Computed values

formula & space group & theory & volume [Å³/atom] & measured \\
\hline
LiVO2 & Cmc21 & r2SCAN+U & 9.2 & - \\
Sc$_{4}$Ge$_{2}$O$_{4}$Te & C2/c, monoclinic & r2SCAN & 16.1 & - \\
TiVW2C4 & P-3m1 & r2SCAN & 9.9 & - \\
La$_{6}$AuIn$_{2}$ & P$\bar{6}$2m, hexagonal & PBEsol & 30.2 & - \\
NaC$_{4}$ & Immm, orthorhombic & r2SCAN+rVV10 & 15.4 & - \\
Ti$_{4}$Ta$_{11}$ & C2/m, monoclinic & PBEsol & 17.4 & - \\
HfZrRuTe & P4/nmm & r2SCAN & 20.0 & - \\
BNH & C2/m, monoclinic & r2SCAN+rVV10 & 8.6 & - \\
Hg3ZnS4 & I-42m & r2SCAN & 24.2 & - \\
Nb$_{3}$V$_{3}$O$_{8}$ & Pmn2$_{1}$, orthorhombic & r2SCAN+U & 11.2 & - \\
GeO$_{2}$ & C2/m, monoclinic & B3LYP & 12.7 & GeO2 (P42/mnm): volume = 9.26 Å³/atom (diffraction) \\
AlTe & R3m, rhombohedral & r2SCAN+rVV10 & 31.4 & - \\